GGA-PBE gives trigonal GaAl₂PAs₂ in #156 (remark: doubtful) an orientationally averaged electronic relative permittivity εr,∞ of 10.19. GGA-PBE predicts that wurtzite AlN has an orientationally averaged electronic relative permittivity εr,∞ of 4.489, a mean long-wavelength refractive index of 2.119 and a birefringence (ne − no) of 0.052. As measured, AlN (P63mc) has an electronic permittivity of 4.6 and a refractive index of 2.15 (infrared). PBE+D3(BJ) gives α-LiAlO₂ in #166 an orientationally averaged electronic relative permittivity εr,∞ of 3.103, a mean long-wavelength refractive index of 1.762 and a birefringence (ne − no) of -0.057. Measurements on LiAlO2 (phase not stated) find a refractive index of 1.606 (at 589 nm, along c). GGA-PBEsol predicts that trigonal In₃Ga₂AlP₆ in #156 (remark: doubtful) has an orientationally averaged electronic relative permittivity εr,∞ of 10.36 and a mean long-wavelength refractive index of 3.219. GGA-PBEsol gives Cs₂AgInCl₆ double perovskite (+1% [111] uniaxial strain) (remark: doubtful) an orientationally averaged electronic relative permittivity εr,∞ of 3.983 and a mean long-wavelength refractive index of 1.996. GGA-PBEsol predicts that CdIn2Se4 in P-42m (remark: doubtful) has an orientationally averaged electronic relative permittivity εr,∞ of 8.173 and a mean long-wavelength refractive index of 2.859. GGA-PBEsol predicts that Ga2PAs in Pmn21 (-2% biaxial strain in the (001) plane) (remark: doubtful) has an orientationally averaged electronic relative permittivity εr,∞ of 11.84 and a mean long-wavelength refractive index of 3.441. GGA-PBEsol predicts that trigonal Cu₂InScO₄ in #164 (remark: doubtful) has an orientationally averaged electronic relative permittivity εr,∞ of 5.856 and a mean long-wavelength refractive index of 2.420. GGA-PBE predicts that rocksalt NaBr in #225 (pressure: 6 GPa) has an orientationally averaged electronic relative permittivity εr,∞ of 3.060, a mean long-wavelength refractive index of 1.749 and a birefringence (ne − no) of 0.000. When NaBr (Fm-3m) at ambient pressure is measured, the electronic permittivity is 2.59 and the refractive index is 1.642 (at 589 nm). DFT-LDA gives orthorhombic BaTiO₃ in #38 (+0.5% isotropic strain within the (001) plane) an orientationally averaged electronic relative permittivity εr,∞ of 5.613 and a mean long-wavelength refractive index of 2.369. In the lab, unstrained BaTiO3 (P4mm) shows an electronic permittivity of 5.4. In the lab, unstrained BaTiO3 (orthorhombic, Amm2) shows a refractive index of 2.395 (at 589 nm, least principal value). GGA-PBEsol predicts that 3C-GeC (+1% isotropic strain within the (001) plane) has an orientationally averaged electronic relative permittivity εr,∞ of 8.052, a mean long-wavelength refractive index of 2.838 and a birefringence (ne − no) of -0.026. PBE+D3(BJ) gives WMoS2Se2 in P-6m2 (-2% uniaxial strain along [1-100]) (remark: doubtful) an orientationally averaged electronic relative permittivity εr,∞ of 13.06. PBEsol+D3(BJ) gives cubic diamond (C) an orientationally averaged electronic relative permittivity εr,∞ of 5.828, a mean long-wavelength refractive index of 2.414 and a birefringence (ne − no) of 0.000. Experimentally, it has an electronic permittivity of 5.66 (diamond) and a refractive index of 2.42 (diamond, average index). Experimentally, C (graphite, P63/mmc) has a size of the birefringence of 0.5 (single crystal). GGA-PBE gives CuAu-ordered AlGaAs2 in P-4m2 (remark: doubtful) an orientationally averaged electronic relative permittivity εr,∞ of 12.04. DFT-LDA gives willemite-II Si3N4 in I-43d an orientationally averaged electronic relative permittivity εr,∞ of 4.692. Experiment gives Si3N4 (amorphous) an electronic permittivity of 4.2. GGA-PBEsol gives rocksalt NaCl an orientationally averaged electronic relative permittivity εr,∞ of 2.565, a mean long-wavelength refractive index of 1.602 and a birefringence (ne − no) of 0.000. Experimentally, it has an electronic permittivity of 2.25 (cubic) and a refractive index of 1.54 (visible). GGA-PBE gives cubic TiO₂ in #225 (pressure: 6 GPa) an orientationally averaged electronic relative permittivity εr,∞ of 9.884, a mean long-wavelength refractive index of 3.144 and a birefringence (ne − no) of 0.000. As measured, TiO2 (phase not stated) at ambient pressure has a refractive index of 2.555 (single crystal, at 690.7 nm, 298 K). As measured, TiO2 (rutile, P42/mnm) at ambient pressure has an electronic permittivity of 7.37 (weighted mean over directions) and a size of the birefringence of 0.287 (mean value). GGA-PBE gives trigonal ordered Mg₀.₂₅Zn₀.₇₅O in #156 (-3% [0001] uniaxial strain) (remark: doubtful) an orientationally averaged electronic relative permittivity εr,∞ of 4.398. PBE+D2 gives rocksalt LiCl in #225 (+0.8% isotropic strain within the (110) plane) an orientationally averaged electronic relative permittivity εr,∞ of 3.002 and a mean long-wavelength refractive index of 1.733. Experiment gives unstrained LiCl (Fm-3m) a refractive index of 1.662 (at 589.3 nm, immersion method). Experiment gives unstrained LiCl (NaCl type, Fm-3m) an electronic permittivity of 2.7 (infrared reflectivity oscillator fit). GGA-PBE gives K2PtC2 in P-3m1 (+1.8% shear strain between [11-20] and [1-100]) (remark: doubtful) an orientationally averaged electronic relative permittivity εr,∞ of 8.479 and a mean long-wavelength refractive index of 2.912. DFT-LDA predicts that A-type La₂O₃ (+2% [0001] uniaxial strain) has an orientationally averaged electronic relative permittivity εr,∞ of 4.758, a mean long-wavelength refractive index of 2.181 and a birefringence (ne − no) of -0.037. In experiments on unstrained La2O3 (P-3m1), the electronic permittivity is 4 (refractive index squared) and the refractive index is 1.89 (at 2000 nm). GGA-PBEsol gives trigonal InGaAlP₃ in #156 (+2% biaxial strain in (0001), no Poisson relaxation) (remark: doubtful) an orientationally averaged electronic relative permittivity εr,∞ of 10.41 and a mean long-wavelength refractive index of 3.226. GGA-PBE predicts that cubic Ca₃ZnO₄ in #221 (remark: doubtful) has an orientationally averaged electronic relative permittivity εr,∞ of 5.003 and a mean long-wavelength refractive index of 2.237. PBE+D3(BJ) predicts that beta-GaSe (shear strain of +3.38% between the [11̄00] and [0001] directions) (remark: doubtful) has an orientationally averaged electronic relative permittivity εr,∞ of 7.920 and a mean long-wavelength refractive index of 2.814. Measurements on unstrained GaSe (hexagonal, P63/mmc) find an electronic permittivity of 5.76 (along c). Measurements on unstrained GaSe (phase not stated) find a refractive index of 3 (at 514 nm).